formula  symmetry  case  functional  remark  ionization energy [eV]  observed
diamond cubic elemental silicon(001)  Fd-3m, #227  H-terminated 4.1 Å slab  AM05  -  5.5  -
coloradoite (mercuric telluride)  -  (110) facet, 7.0-Å-thick slab  DFT (PBEsol)  -  4.9  HgTe (F-43m): ionisation energy 5.5 eV (photoelectric threshold)
thallium indium sulfide-II(11-20)  -  7.7-Å-thick slab  DFT-LDA  -  5.7  -
6R-lead diiodide  R-3m, #166  2D form, 2-layer slab  PBE+D3(BJ)  -  6.2  -
monoclinic GeSi<sub>2</sub>(001)  C2/m, #12  H-terminated 4.5 Å slab  HSE06@PBE  -  5.5  -
GeS  -  sheet  DFT (PBE)  -  5.0  -
moganite (silicon dioxide)  -  (001) facet, 10.3-Å-thick slab  AM05  -  6.7  SiO2 (amorphous): ionisation energy 9.4 eV
orthorhombic TaTiO<sub>4</sub>(010)  Cmmm, #65  3.4-Å-thick slab  DFT (PBE)  -  5.5  -
rhombohedral InAlSe<sub>3</sub>(11-20)  R3c, #161  10.0-Å-thick slab  PW91  -  5.7  -
monoclinic Hf<sub>3</sub>S<sub>4</sub>Se<sub>2</sub>  C2/m, #12  2D form, 1L  HSE06@PBE  -  6.4  -
BiSbSe<sub>3</sub>  -  2D form  LAK  -  5.8  -
rock-salt MgSe  Fm-3m  (001) surface, 10.9 Å film  HSE06@PBE  -  5.9  -
monoclinic Hf<sub>4</sub>ZrSe<sub>10</sub>  C2/m, #12  2D form, 2-layer slab  DFT-LDA  -  5.7  -
SiSSe  P3m1  sheet, 1 layer  r²SCAN+D3(BJ)  doubtful  6.2  -
epsilon-gallium(II) selenide  -  2D form, 3-layer slab  PBE0@PBE  -  6.0  GaSe (P-6m2): ionisation energy 5.4 eV (ultraviolet photoemission in ultrahigh vacuum)
Cd5STe4  R3m  (11-20) surface, 4.6 Å film  PBE+D3  -  5.5  -
zinc-blende GaN  F-43m  (110) surface, 6.4 Å film  r2SCAN meta-GGA  -  6.0  GaN (P63mc): ionisation energy 7.5 eV (p-type; sum of electron affinity and band gap)
rock-salt lead(II) selenide(110)  -  17.4-Å-thick slab  DFT (PBE)  -  4.5  -
orthorhombic BaCl2  Pnma  (010) surface, 4.7 Å film  rSCAN  -  8.2  -
trigonal ZrSSe  P3m1, #156  2D form, 3-layer slab  DFT-LDA  doubtful  5.9  -
monoclinic HfZrS<sub>6</sub>  Pm, #6  2D form, 2-layer slab  PBE+D3(BJ)  doubtful  6.0  -
MgZnO2  -  (001) film, about 9 Å thick ({100} on the underlying cubic axes)  DFT (PBE)  -  4.6  -
HfSiO4  F-43m  (110) surface, 11.6 Å film  vdW-DF-cx  -  5.3  -
cubic In<sub>2</sub>PAs(001)  P2<sub>1</sub>3, #198  7.4-Å-thick slab  r2SCAN meta-GGA  doubtful: the cells may differ in a second way, such as a distortion that only some of them made, so their differences needn't come from the stated change  5.5  -